Calculated properties

Formula	Space group	Case	Theory	Remark	Volume per atom [Å^3/atom]	experiment
Cd7S4Te3	#160	-	r²SCAN	-	29	-
TaRuN	#129	-	mBEEF	-	12	-
Ag2Au2SnPbO4	C2	-	MACE-MPA-0 (machine-learned potential)	-	18	-
Cs4Bi3SbN4	Cm	-	HSE06	doubtful: it relaxed to a cell whose proportions differ from the given one's by over 8%	42	-
CoPtSi4	P4/mmm	at 3 GPa	SevenNet-0 (machine-learned potential)	doubtful: it relaxed to a cell whose proportions differ from the given one's by over 8%	14	-
SnGe3	P3m1	-3% uniaxial strain along [11-20]	r²SCAN-L	-	26	-
CuAu-type CuGaSe2	-	-	PBEsol	-	21	CuGaSe2 (I-42d): volume 21.76 Å³/atom (293 K, diffraction)
CaPtGe	Imm2	at 1.5 GPa	HSEsol	-	19	CaPtGe (Pnma) at ambient pressure: volume 19.59 Å³/atom (diffraction)
Cd2OS	#8	-	SevenNet-l3i5 (machine-learned potential)	-	21	-
In3AlAs4	Amm2	-	AM05	-	27	-
ordered Hg0.25Mg0.75Se	#215	-	PET-OMat-S (machine-learned potential)	-	28	-
Si2ZrTiO8	#35	-	PET-OMAD-S (machine-learned potential)	-	10	-
YPtAuAg	#119	-	PET-OMat-S (machine-learned potential)	-	19	-
MnGaSi	#139	-	LDA	-	13	-
MoSi2-type AlAu2	-	-	optB88-vdW	-	17	-
Ga3Al2P2Sb3	#160	-	PET-MAD-S 1.6 (machine-learned potential)	-	25	-